Q: What does r2SCAN give for CdZn4Se5 (space group R3m)?
A: The computed band gap Eg is 1.3 eV.
When Cd0.2Zn0.8Se (alloy, zincblende, F-43m) is measured, the band gap is 2.37 eV (film, 300 K, spectroscopic ellipsometry).

Q: What does PBE+D3(BJ) give for an atomically thin sheet of monoclinic As2Te3 (space group C2/m) (2 layers)?
A: The electron affinity χ is 4.2 eV.